- TiWAl$_6$ (P4/mmm, No. 123), -2.4% (001) biaxial strain, out-of-plane dimension fixed: DFT (PBE) ⟨d$_{NN}$⟩ 2.636 Å, minimum first-shell distance around Ti 2.636 Å, longest Ti bond length in the first coordination shell 2.810 Å
- Si$_3$GeN$_4$SeO (P1, No. 1), -0.75% equibiaxial strain in (100): DFT (r2SCAN) lattice parameter a 4.902 Å, b-axis lattice constant 5.489 Å, c-axis length 5.512 Å, density 3.971 g/cm3, ⟨d$_{NN}$⟩ 1.760 Å, minimum first-shell distance around Se 2.227 Å
- TiTa$_3$Mo$_4$ (Cmm2, No. 35), +1% equibiaxial strain in (010): PET-OMat-S (machine-learned potential) V/N 17 Å³ per atom
- Be$_3$CuO$_4$ (Amm2, No. 38): DFT (PBE) ΔE$_f$ -2.1 eV atom⁻¹
- CaTi$_2$S$_4$ (Imma, No. 74): DFT (LDA) net magnetic moment μ 0.0 μ_B/atom
- 3R-MoSe$_2$ (R3m, No. 160): rev-vdW-DF2 density 6.865 g/cm3, ⟨d$_{NN}$⟩ 2.540 Å, lattice parameter a 3.307 Å, c-axis length 19.46 Å, average Se-site bond length (3 nearest neighbors) 2.540 Å [lab value: a = 3.292, c = 19.392 Å (3R); MoSe2 (hexagonal, P63/mmc): density = 6.9 g/cm³ (298 K)]
- Sb3N5 (Cmcm): DFT (PBEsol) longest N bond length in the first coordination shell 2.269 Å
- InGaO$_3$ (R3c, No. 161), +0.8% equibiaxial strain in (11$\bar{2}$0): DFT (PBEsol) V/N 11 Å³ per atom [lab value: unstrained InGaO3 (P63/mmc): volume = 11.42 Å³/atom (diffraction)]
- Ni$_2$NCl (P$\bar{4}$m2, No. 115): DFT (PBEsol) V/N 12 Å³ per atom
- La2PbHfO6 (R-3): SevenNet-l3i5 (machine-learned potential) elastic modulus C$_{44}$ 37.53 GPa, Poisson's ratio (Voigt–Reuss–Hill average) 0.310, isotropic aggregate V$_P$ 4.436 km/s, polycrystalline shear wave velocity 2.327 km/s, Debye characteristic temperature from elastic data 303.1 K
- MgZn$_2$O$_3$ (I$\bar{4}$m2, No. 119), +2.4% (001) biaxial strain, out-of-plane dimension fixed: hybrid DFT (HSE06) calculated E$_{gap}$ 3.0 eV [lab value: MgZn2O3 (alloy, P63mc): band gap = 3.99 eV (film, optical transmission)]
- 2H-WS$_2$, -1.5% uniaxial deformation along [11$\bar{2}$0]: SevenNet-l3i5+D3(BJ) (machine-learned potential) (remark: without LO-TO splitting) highest Γ-point phonon frequency 441 cm⁻¹ [lab value: WS2 (P63/mmc): highest zone-centre phonon = 438 cm⁻¹ (at 300 K, by infrared reflectance, on a pressed pellet)]
- Li$_{12}$Au$_4$SO$_{11}$ (Amm2, No. 38), -0.75% uniaxial deformation along [010]: PET-MAD-S 1.6 (machine-learned potential) V/N 11 Å³ per atom
- SrLaScO4 (I4mm): MACE-MPA-0 (machine-learned potential) (remark: without LO-TO splitting) highest Γ-point phonon frequency 598 cm⁻¹
- tetragonal WO$_3$ (P4/ncc, No. 130), +3% uniaxial deformation along [110]: DFT (PBEsol) ⟨ε$_⊥$⟩ 0.306 %
- ordered InP$_{0.75}$Sb$_{0.25}$ (Amm2, No. 38): DFT (LDA) (remark: without LO-TO splitting) highest Γ-point phonon frequency 317 cm⁻¹